[DFT-r2SCAN] CuHg₂AlSe₄ [I-4, tetragonal], constrained to the CuHg₂AlS₄ lattice: theoretical lowest direct bandgap = 0.619 eV
[DFT (LDA)] ZnGaAsS [R3m, rhombohedral], biaxially strained by +2.25% in the (0001) plane, cell otherwise fixed: theoretical lowest direct bandgap = 0.772 eV
[DFT-PBEsol] Cs₂H₆GeO₆ [R-3, rhombohedral]: theoretical lowest direct bandgap = 4.014 eV
[DFT-HSE06] ordered AuAlSe₁.₅Te₀.₅ [C2, monoclinic]: theoretical lowest direct bandgap = 1.916 eV
[DFT-HSE06] cubic inverse perovskite Sr₃GeO, constrained to the Sr₃SnO lattice: theoretical lowest direct bandgap = 0.366 eV
[DFT-r2SCAN] wurtzite CdTe [P63mc], at 2 GPa: theoretical lowest direct bandgap = 1.349 eV [experimental value: CdTe (P63mc): band gap 1.47 eV (film, UV-Vis absorption)]
[DFT-HSE06] ordered NaInSe₀.₅Te₁.₅ [C2, monoclinic]: theoretical lowest direct bandgap = 2.181 eV
[DFT-HSE06] paraelectric BaAl₂O₄, -1.5% uniaxial deformation along [0001]: theoretical lowest direct bandgap = 5.742 eV, energy difference ΔE with respect to the unstrained lattice = 2.162 meV atom⁻¹, tension-positive uniaxial stress = -3.063 GPa [experimental value: unstrained BaAl2O4 (P63): band gap 5.8 eV (approximate)]
[DFT-PBEsol] ordered In₀.₇₅Al₀.₂₅As [P-43m, cubic]: theoretical lowest direct bandgap = 0.200 eV
[DFT-HSE06] Cu₂CdCl₄ [P-42m, tetragonal]: theoretical lowest direct bandgap = 2.465 eV
[DFT-r2SCAN] Pb2SnSTe2 [P3m1], at 6 GPa: theoretical lowest direct bandgap = 0.307 eV
[LAK] ordered InAs₀.₆Sb₀.₄ [I-4m2, tetragonal]: theoretical lowest direct bandgap = 0.221 eV [experimental value: InAs0.6Sb0.4 (random alloy without CuPt ordering, F-43m): band gap 0.12 eV (film, 13 K, photoluminescence)]